Simulation summary

At the LDA (VWN) level, a 2D sheet of VSe2 shows a computed band gap of 0.00 eV.

According to PET-OMat-S (machine-learned potential), bct Sn [I4/mmm] has an atomic volume of 27.8 Å³/atom. Measurements on it find a volume of 29.51 Å³/atom (diffraction).

At the PBE+D3(BJ) level, ordered W0.5Mo0.5Se2 [Pmma] ((001)-plane biaxial strain: +1%, cell clamped out of plane) shows a mean NN distance of 2.530 Å, a minimum distance from Mo to its nearest neighbors of 2.533 Å and a largest Mo–ligand distance in the first coordination shell of 2.535 Å.

According to GGA-PBEsol, L12 PtNi3 (under an applied pressure of 6 GPa) has a magnetic moment of 0.58 μB per atom. In the lab, PtNi3 (Cu3Au type (L1_2), ordered, Pm-3m) at ambient pressure shows a saturation moment per atom of 0.38 μB (annealed, ordered; extrapolated to 0 K).

At the GGA-PBEsol level, cubic HfH2 shows a ΔH_f of -0.58 eV atom⁻¹. Measurements on HfH2 (I4/mmm) find a formation enthalpy of -133 kJ/mol (298 K).

At the PW91 level, Sr2HfPbO6 [I4/m] shows a conduction-band effective mass of 0.38 mₑ.

At the GGA-PBE level, TaWO5 [Pmma] shows an atomic volume of 12.7 Å³/atom.

According to SevenNet-l3i5 (machine-learned potential), Ba3ZrNb2O9 [P4/mmm] has a G_H of 76.67 GPa, an E_VRH of 197.2 GPa, a ν_VRH of 0.286, a longitudinal sound speed in the polycrystalline material of 6.390 km s⁻¹, a v_t (polycrystal) of 3.496 km s⁻¹ and a Θ_D (elastic) of 473.8 K.